Calculated properties

[DD-RSH-CAM with spin-orbit coupling] Mo2 O35 V2 W8 (P1): calculated VBM–CBM gap = 3.90 eV
[r2SCAN+U] Be1 Hf1 Mn1 O4 (Pnma), (100) slab: surface energy γ = 0.65 J/m^2
[r2SCAN+rVV10] As2 Ba1 Zn2 (P-3m1): mean atomic volume = 23.7 Å^3/atom; vs measured: As2 Ba1 Zn2 (Pnma): volume = 23.19 Å³/atom (diffraction)
[HSE06 with spin-orbit coupling] Bi1 Na7 S2 (I41md): Eg,dir − Eg (HSE06+SOC) = 0.00 eV, HSE06 band gap reduction due to spin-orbit coupling = 0.34 eV
[r2SCAN] C1 Hf1 N2 Ti2 (P-3m1): mean atomic volume = 10.5 Å^3/atom
[LDA] Cs2BaSiO4 (C2/m): bulk elastic modulus = 51 GPa
[r2SCAN+rVV10] Al16 Li16 Se39 Zn8 (P1), (010) slab: surface energy γ = 0.64 J/m^2
[r2SCAN] CsLaTa2O7 (P4/mmm): ΔEf = -3.22 eV atom⁻¹
[r2SCAN, with faces that a learned potential relaxed and DFT didn't] delta-strontium metasilicate: 5 nm particle formation energy from slabs optimized with a machine learning potential rather than DFT = -3.104 eV atom⁻¹
[r2SCAN] LiPt4Cu7 (P2/m): modulus of rigidity = 55 GPa, elastic modulus = 150 GPa
[r2SCAN] C2 N2 Ti1 Zr3 (R-3m): mean atomic volume = 11.9 Å^3/atom
[the RPA on parting layers (on PBEsol's orbitals, with r2SCAN+rVV10's spacing and relaxation)] H2 Mg1 O4 Sn1 (C2/m): exfoliation energy per unit area at the RPA level = 51.3 meV/Å^2
[DD-r2SCANH] Ca2Al6O11 (C2/m): calculated VBM–CBM gap = 8.74 eV
[r2SCAN+rVV10] CuInAsO3I (P-1): bulk elastic modulus = 33 GPa
[HSE06] Ag4Zn7Al4GeTe16 (P-4): calculated VBM–CBM gap = 0.97 eV
[r2SCAN with the RPA's correction] Fe7Al (I4/mmm): RPA-corrected mean E_vac for a set of vacancies = 1.87 eV
[r2SCAN+rVV10] As2 Cu2 Sc1 (P-3m1): density = 6.33 g/cc, E_hull (compound itself excluded from the hull) = 11 meV/atom, cohesive energy = 4.36 eV atom⁻¹, DOS at EF = 0.40 per eV per atom
[r2SCAN] La5 N1 Se4 (I4/m), (001) slab (remark: on (001), with the saddle 0.37 eV below the gas): r2SCAN activation energy for NH3 dissociation from the gas phase = 0.00 eV
[r2SCAN] barium antimonate (P-31m): density = 5.56 g/cc, E_hull (compound itself excluded from the hull) = -155 meV/atom, cohesive energy = 4.76 eV atom⁻¹
[r2SCAN] rhodium aluminide (Pnma), (101) slab: surface energy γ = 1.75 J/m^2
[r2SCAN] Mn2 Os3 Si1 (I4/mmm), (001) slab: surface energy γ = 3.06 J/m^2
[r2SCAN+rVV10] Bi2 F4 O1 (C2/c): ΔEf = -2.40 eV atom⁻¹
[r2SCAN] Mg1 N3 Zr2 (Immm): magnetization M = 0.00 μB/atom
[r2SCAN] Ba2 Mg1 Nb4 O9 (P4/mmm): mean atomic volume = 13.7 Å^3/atom